DFT results

formula & symmetry & theory & volume [Å³ per atom] & experiment \\
\hline
BaSrAu2As2 & I-4m2 & r2SCAN meta-GGA & 26.5 & - \\
RuCo₂Rh₃Al₆ & Pmm2 & DFT (PBEsol) & 12.5 & - \\
MgZn₃W₄O₁₆ & C2 & HSE06 hybrid DFT & 11.1 & - \\
Sn₄SiGe₃ & P3m1 & MACE-MPA-0 (machine-learned potential) & 28.4 & - \\
Y4P4Te3Se & Cm & DFT (PBEsol) & 22.5 & - \\
SnSSe & Pccm & DFT-LDA & 27.6 & - \\
CsHgBrI₂ & P2₁/m & GAM & 50.6 & - \\
Sc₃Rh₂Al & P4/mmm & DFT (PBEsol) & 17.1 & - \\
Y₂PdAg & P4/mmm & PET-MAD-S 1.6 (machine-learned potential) & 22.7 & - \\
Y₄GaAu₃ & Cm & HSE06 hybrid DFT & 23.9 & - \\
CePdSb & P6₃/mmc & DFT (PBEsol) & 23.3 & - \\
MnCoNi₂ & I4/mmm & DFT (PBEsol) & 10.6 & - \\
LaSeS & Cm & MACE-MPA-0+D3(BJ) (machine-learned potential) & 26.8 & - \\
Sc₅GeSe₃S₂ & Cm & DFT (PBEsol) & 20.4 & - \\
Mn₄GaC₂As & P6̄m2 & DFT (PBEsol) & 10.7 & - \\
CoPdNi₂ & P3m1 & EAM (force field) & 12.2 & - \\
Cu₄In₃Sn₃Bi₂ & Cm & DFT (PBEsol) & 22.2 & - \\
Ga₆N₅P & R3 & PET-OMat-S+D3(BJ) (machine-learned potential) & 12.8 & - \\
MnSnS4 & P2/m & DFT-LDA & 18.4 & - \\
Ta₂WSi₂ & P4/mbm & MACE-MPA-0 (machine-learned potential) & 14.7 & - \\
Ag & Cmcm & PET-MAD-S 1.6 (machine-learned potential) & 17.5 & Ag (Fm-3m): volume 17.05 Å³/atom (293 K, diffraction) \\
In₂BiO₂ & Fmmm & MACE-MPA-0 (machine-learned potential) & 19.5 & - \\
Cr₁₂SnSi₃ & Fm3̄ & r2SCAN meta-GGA & 11.8 & - \\
MgZnSiGeO₆ & Cm & HSE06 hybrid DFT & 8.7 & - \\